Computed values

With SevenNet-l3i5+D3(BJ) (machine-learned potential), we obtain for tetragonal RbNaTa2O6 in P4/mmm, tetragonal a lowest q = 0 optical phonon frequency ν_opt (minus sign if imaginary) of -53.53 cm^-1.
Calculations on Ca3Pb in Pm-3m (+2% biaxial strain in the (110) plane) with PET-OMat-S (machine-learned potential) yield a strain energy of 4.622 meV/atom and an avg. in-plane stress (+ = tension) of 1.076 GPa.
Calculations on hexagonal Be3La2P4 in P-6m2, hexagonal ((0001) plane strained biaxially by -0.75%) with PET-OMAD-S (machine-learned potential) yield a strain energy of 0.666 meV/atom and an avg. in-plane stress (+ = tension) of -0.703 GPa.
With PBEsol, we obtain for cubic La3YC in Pm-3m, cubic a density of 5.955 g cm⁻³, an average nearest-neighbor distance ⟨dNN⟩ of 2.840 angstrom, a lattice constant a of 5.246 angstrom and an average distance from the Y site to its 12 nearest neighbors of 3.709 angstrom.
Calculations on Ga4TeSe3 in P3m1 (-2% biaxial strain in the (0001) plane) with PET-MAD-S 1.6+D3(BJ) (machine-learned potential) yield a V/N of 25.0 Å^3/atom.
Calculations on cubic VNiSi in F-43m, cubic with PBEsol yield a bulk modulus of 184 GPa.
With PET-OMAD-S (machine-learned potential), we obtain for cubic LiMg2Pt in Fm-3m, cubic ((111) plane strained biaxially by +1%) (remark: without LO-TO splitting) a highest optical phonon frequency at Γ of 364 cm^-1.
In the lab, LaMn2Ge2 (I4/mmm) shows an ordered moment of 3.13 μB (for Mn, roughly, the total of in-plane spiral and ferromagnetic components, at 28 K, by neutron diffraction, on a powder). Calculations on tetragonal LaMn2Ge2 in I4/mmm, tetragonal (-4.5% biaxial strain in (001), no Poisson relaxation) with PBEsol yield a near-Fermi-level density of states (DOS, window half-width ≈ 0.2 eV) of 0.640 states/eV per atom, a spin polarization around the Fermi energy of -11.27 % and a max. atomic spin moment ms of 2.000 Bohr magnetons.
Calculations on tetragonal ScMn5Sn2C2 in I4/mmm, tetragonal with r²SCAN yield a magnetic moment of 1.78 Bohr magnetons per atom.
Calculations on β-In2Se3 in R-3m with LDA yield a lowest q = 0 optical phonon frequency ν_opt (minus sign if imaginary) of -43.71 cm^-1.
Calculations on monoclinic CrMnPGe in Cm, monoclinic (uniaxial [100] strain of -1%) with PBEsol (remark: doubtful) yield a V/N of 12.4 Å^3/atom.
With PBEsol, we obtain for rhombohedral Ga6AlP3As4 in R3m, rhombohedral a lattice constant a of 3.936 angstrom, a cell length c of 67.52 angstrom, a density of 4.607 g cm⁻³, an average nearest-neighbor distance ⟨dNN⟩ of 2.395 angstrom, a minimum first-shell coordination distance d_min of Ga of 2.355 angstrom and a longest Ga–X distance (X = first-shell neighbor) of 2.449 angstrom.
Experimentally, Au (Fm-3m) has a volume of 16.96 Å³/atom (diffraction). Calculations on cubic Au in Im-3m, cubic with optB88-vdW yield a V/N of 17.9 Å^3/atom.
With SevenNet-0+D3(BJ) (machine-learned potential), we obtain for monoclinic Sc5AlN6 in C2/m, monoclinic a V/N of 10.7 Å^3/atom.
Calculations on rhombohedral Ni6Al7In2 in R3, rhombohedral (uniaxial [1-100] strain of -1.2%) with PET-OMAD-S (machine-learned potential) yield a V/N of 14.2 Å^3/atom.
Calculations on monoclinic MgCu2TiO4 in C2/m, monoclinic (+3% biaxial strain in (100), no Poisson relaxation) with PET-MAD-S 1.6 (machine-learned potential) yield a strain energy of 16.02 meV/atom and an avg. in-plane stress (+ = tension) of 7.143 GPa.
Calculations on tetragonal GdCuInO4 in I4mm, tetragonal (under an applied pressure of 4 GPa) with MACE-MPA-0 (machine-learned potential) yield a V/N of 12.2 Å^3/atom.
Calculations on tetragonal BeZnSnGeP4 in I-4, tetragonal ([001], [110] shear strain component = +1.5%) with PBEsol yield an electron effective mass m* of 0.46 m_0.
With r²SCAN, we obtain for rhombohedral Pb2TeS in R-3m, rhombohedral (lattice fixed to that of In2TeS) an average nearest-neighbor distance ⟨dNN⟩ of 2.920 angstrom and an average distance from the Pb site to its 6 nearest neighbors of 2.974 angstrom.
As measured, In0.75Ga0.25P (P63mc) has a band gap of 1.6 eV (nanostructure, 10 K, photoluminescence assigned to band-to-band emission). Calculations on rhombohedral In3GaP4 in R3m, rhombohedral (uniaxial [0001] strain of +2%) with LDA (remark: doubtful: the gap is so narrow that the bands may be crossed or inverted) yield a theoretical Eg (direct) of 0.065 eV.
With LDA, we obtain for TaNbO5 in P2/m (+0.5% biaxial strain in the (100) plane) a theoretical bandgap of 1.58 eV.
Calculations on monoclinic Sn3GeO8 in C2/m, monoclinic ((010) plane strained biaxially by +3%) with PET-OMat-S (machine-learned potential) yield a strain energy of 16.44 meV/atom and an avg. in-plane stress (+ = tension) of 6.875 GPa.
Calculations on CsNaPb2F6 in R3 with PBE yield a density of 5.493 g cm⁻³, an average nearest-neighbor distance ⟨dNN⟩ of 2.492 angstrom, a lattice constant a of 6.528 angstrom, a cell length c of 16.82 angstrom and an average distance from the Na site to its 6 nearest neighbors of 2.456 angstrom.
Calculations on monoclinic AgGaSeTe in Cm, monoclinic with WC yield a near-Fermi-level density of states (DOS, window half-width ≈ 0.2 eV) of 0.395 states/eV per atom and a Fermi velocity averaged over the Fermi surface of 6.357 10⁵ m/s.